Calculated properties

LaPd2Ga2 (space group P4/nmm) / DFT-r2SCAN (remark: doubtful: it includes the strain energy of another functional's geometry) / formation enthalpy: -0.88 eV atom⁻¹
Mo2S3Se (space group P3m1) / GW (G₀W₀@PBE) (remark: doubtful) / calculated VBM–CBM gap: 1.13 eV [observed: Mo2S3Se (alloy, P63/mmc): optical gap 1.79 eV (1 layer, photoluminescence)]
CoCr2Rh (space group Fm-3m, cubic) / DFT-PBEsol / formation enthalpy: 0.22 eV atom⁻¹
BST 50/50 (space group P4mm, tetragonal), 1 + 1 superlattice / DFT-PBEsol / direction-averaged hole mass mh (harmonic mean): 1.262 m0
F2STa (space group P4/mmm, tetragonal) / PET-MAD-S 1.6 (machine-learned potential) / volume per atom: 19.3 Å³ per atom
SnSiC2 (space group P-4m2) / PET-MAD-S 1.6 (machine-learned potential) / volume per atom: 13.0 Å³ per atom
SnZnSe2, sheet, two layers, parallel, Se over Se / PBE+D3 / interlayer binding energy of the bilayer: 0.201 J m⁻²
InGaAl2N4 (space group I-4), 1 + 1 superlattice / DFT-PBE / crystallographic density Dx: 5.050 g/cc / mean distance to the closest neighbouring atom: 1.950 Å / length of lattice vector a: 4.606 Å / c: 9.129 Å / average nearest-neighbor distance around Ga (CN = 4): 1.996 Å / average nearest-neighbor distance around In (CN = 4): 2.151 Å
C2CdSe2Ti2Zn (space group Pmm2, orthorhombic), 1 + 1 superlattice / DFT (LDA) / formation enthalpy: -0.09 eV atom⁻¹
CdSc2Se4, 2D sheet / DFT-PBE / valence band maximum below the vacuum level: 5.42 eV
Cu4Mg2SiSn (space group P-3m1, trigonal), 2 + 2 superlattice / DFT-PBE / formation enthalpy: -0.05 eV atom⁻¹
AlInO3 (space group R3c, rhombohedral) / r2SCAN+D3(BJ) (remark: doubtful: it includes the strain energy of another functional's geometry) / formation enthalpy: -2.60 eV atom⁻¹
MoSSe, 2D sheet, two layers, parallel, S over a hollow / DFT (LDA) (remark: doubtful) / valence band maximum below the vacuum level: 4.69 eV
GeS4Sb2, 2D sheet / rev-vdW-DF2 (remark: doubtful) / valence band maximum below the vacuum level: 6.19 eV
Cd2HgS2Se2Zn (space group Pm, monoclinic), 1 + 1 superlattice / DFT-PBE (remark: doubtful: the gap is so narrow that the bands may be inverted) / electron effective mass m*: 0.04 m0
tungsten(IV) sulfide, 2D sheet, two layers, parallel, S over S / PBE+D3(BJ) / E_vac − E_CBM: 3.86 eV
VS2, sheet, two layers, parallel, S over a deeper S / DFT (LDA) / average DOS within approximately ±0.2 eV of the Fermi level: 0.689 states/eV per atom
CsO2Rb (space group Pmmn, orthorhombic), 1 + 1 superlattice / MACE-MPA-0+D3(BJ) (machine-learned potential) / bulk elastic modulus: 24 GPa
GeSiW (space group I4mm, tetragonal) / MACE-MPA-0 (machine-learned potential) / c44: 140.4 GPa / highest zone-center phonon frequency of the computed cell: 302.0 cm-1
FeCoNi2B4 (space group Pmm2), 1 + 1 superlattice / DFT (LDA) / net magnetization: 0.09 μB per atom
CN2Ta3 (space group P-6m2, hexagonal) / DFT-PBE (remark: doubtful: it includes the strain energy of another functional's geometry) / formation enthalpy: -0.88 eV atom⁻¹
cubic lanthanum aluminium oxide / DFT (LDA) / electron effective mass m*: 0.54 m0
HfSeTe, 2D sheet, two layers, turned 180°, Te over Hf / DFT (LDA) / average DOS within approximately ±0.2 eV of the Fermi level: 0.219 states/eV per atom
Sb2Se2Te, sheet / DFT-HSE06 / E_vac − E_CBM: 4.58 eV
Al2LaSbO6 (space group P4/mmm), 1 + 1 superlattice / mBJ (remark: doubtful) / direction-averaged hole mass mh (harmonic mean): 0.858 m0
BN, sheet / DFT (LDA) / valence band maximum below the vacuum level: 6.15 eV
AlAs2Ga3P2 (space group Cm, monoclinic) / DFT-HSE06 / calculated VBM–CBM gap: 1.93 eV
wurtzite GaSb (space group P63mc) / DFT-PBEsol / length of lattice vector a: 4.308 Å / c: 7.095 Å / crystallographic density Dx: 5.577 g/cc / mean distance to the closest neighbouring atom: 2.643 Å / average nearest-neighbor distance around Ga (CN = 4): 2.646 Å [observed: GaSb (cubic, F-43m): density 5.61 g/cm³]
In4P2SbAs (space group P-4m2), 1 + 1 superlattice / GFN1-xTB (tight binding) / volume per atom: 28.7 Å³ per atom
Ni7Si4 (space group P-6m2, hexagonal) / optB88-vdW / average DOS within approximately ±0.4 eV of the Fermi level: 0.496 states/eV per atom
CaF2I2Sn (space group P4mm, tetragonal) / rev-vdW-DF2 / direction-averaged hole mass mh (harmonic mean): 0.988 m0
Ge3Sn (space group P3m1, trigonal) / DFT-r2SCAN / average DOS within approximately ±0.4 eV of the Fermi level: 0.077 states/eV per atom